Calculated properties

| Compound | Space group | System | Theory | Remark | Result | lab value |
|---|---|---|---|---|---|---|
| SiC: 4H-SiC with 3 O added, structure 625188 | - | - | PBEsol | - | energy relative to the starting structure 2.65 eV | - |
| NaBOTe | Cmc2_1, No. 36 | - | hybrid DFT (HSE06) | - | calculated minimum vertical gap between the valence and conduction bands 2.44 eV | - |
| Mg(OH)2 | R-3m | - | r2SCAN+rVV10 | - | net magnetization 0.00 Bohr magnetons per atom | - |
| SiO2: α-quartz with 1 O and 1 P added, and 1 Si removed, in charge state +1, structure c0f9a0 | - | - | PBEsol | - | energy relative to the starting structure 1.07 eV | - |
| neodymium platinum antimonide NdPtSb | P6_3/mmc, No. 194 | - | DFT (r2SCAN) | 4f moments left out | net magnetization 0.00 Bohr magnetons per atom | - |
| calcium silver silicide Ca2AgSi | Imma, No. 74 | - | DFT (r2SCAN) | - | net magnetization 0.00 Bohr magnetons per atom | - |
| HfO2: polar orthorhombic HfO2 with 2 O, 1 Zr and 2 H added, and 1 Hf removed, in charge state +2, structure 608dba | - | - | DFT (r2SCAN) | - | energy relative to the starting structure -0.24 eV | - |
| ZnSnAs2P12 | Pnma, No. 62 | hydrogen at an interstitial site (H_i) | the study of a defect (r2SCAN, against HSE06's band edges) | - | defect formation enthalpy at mid-gap EF under the growth conditions most favourable to the defect 1.59 eV; formation energy of interstitial H⁺ with the Fermi level at the valence band maximum 0.77 eV | - |
| InI | Fm-3m | - | DFT (r2SCAN) | - | net magnetization 0.00 Bohr magnetons per atom | - |
| CsAs4O6I | P6/mmm | - | r2SCAN+rVV10 | - | E_f -1.42 eV atom⁻¹ | - |
| NiAsP | P2_1/c, No. 14 | - | DFT (r2SCAN) | - | net magnetization 0.00 Bohr magnetons per atom | - |
| Mg2Hg intermetallic | Pnma, No. 62 | - | DFT (r2SCAN) | - | average volume per atom 20.9 Å^3/atom | volume = 21.05 Å³/atom (diffraction) |